First-principles data

LDA (VWN) run on AuCrZr2 (Fm-3m, #225) finished: density of states N(E) averaged over approximately E_F ± 0.2 eV = 1.038 states/eV per atom, average electron speed at the Fermi level = 2.806 10⁵ m/s
rev-vdW-DF2 run on Rh2LaB2O (I4/mmm, #139), +1.5% shear strain between [110] and [001] finished: density of states N(E) averaged over approximately E_F ± 0.2 eV = 0.346 states/eV per atom, strain energy = 0.835 meV atom⁻¹, τ_shear = 1.385 GPa
r2SCAN run on Mo4C2SiGe (P-6m2, #187) finished: density of states N(E) averaged over approximately E_F ± 0.2 eV = 0.548 states/eV per atom
r2SCAN run on α-VIr (Cmmm), +2.4% uniaxial strain along [010], other dimensions held finished: density of states N(E) averaged over approximately E_F ± 0.2 eV = 0.537 states/eV per atom, average electron speed at the Fermi level = 2.986 10⁵ m/s, strain energy = 10.49 meV atom⁻¹, σ (uniaxial, tension positive) = 10.06 GPa
LDA run on GaPdSrBa (R3m, #160) finished: density of states N(E) averaged over approximately E_F ± 0.2 eV = 0.981 states/eV per atom, average electron speed at the Fermi level = 3.237 10⁵ m/s
MN15-L run on GaB3As4 (R3m, #160), at 10 GPa finished: density of states N(E) averaged over approximately E_F ± 0.2 eV = 0.066 states/eV per atom
r2SCAN run on L10 FeNi finished: density of states N(E) averaged over approximately E_F ± 0.2 eV = 0.635 states/eV per atom, average electron speed at the Fermi level = 4.853 10⁵ m/s, degree of spin polarisation around E_F = -53.29 %, highest spin magnetic moment among all atomic sites = 2.971 Bohr magnetons [measured: FeNi (alloy, Fm-3m): ordered moment = 2.6 μB (for Fe, neutron diffuse scattering)]
optB88-vdW run on Zr2VS3Se3 (P3m1, #156) finished: density of states N(E) averaged over approximately E_F ± 0.2 eV = 0.281 states/eV per atom, degree of spin polarisation around E_F = 73.27 %, highest spin magnetic moment among all atomic sites = 1.255 Bohr magnetons
PBEsol run on Au2AgSi (R-3m) finished: density of states N(E) averaged over approximately E_F ± 0.2 eV = 0.320 states/eV per atom, average electron speed at the Fermi level = 9.138 10⁵ m/s, G_Hill = 22.77 GPa, VRH-averaged elastic modulus E = 64.53 GPa, elastic stiffness coefficient c11 = 139.5 GPa, elastic stiffness coefficient c12 = 108.1 GPa
rev-vdW-DF2 run on rock-salt ZrC (Fm-3m) finished: density of states N(E) averaged over approximately E_F ± 0.2 eV = 0.152 states/eV per atom, average electron speed at the Fermi level = 5.596 10⁵ m/s
TASK run on FeRh2Hf (P4/mmm, #123) (remark: not the ground state) finished: density of states N(E) averaged over approximately E_F ± 0.2 eV = 0.624 states/eV per atom, average electron speed at the Fermi level = 3.594 10⁵ m/s, degree of spin polarisation around E_F = -85.77 %, highest spin magnetic moment among all atomic sites = 3.456 Bohr magnetons
BLYP run on AlMgIr2 (P4/mmm, #123) finished: density of states N(E) averaged over approximately E_F ± 0.2 eV = 0.281 states/eV per atom, average electron speed at the Fermi level = 8.476 10⁵ m/s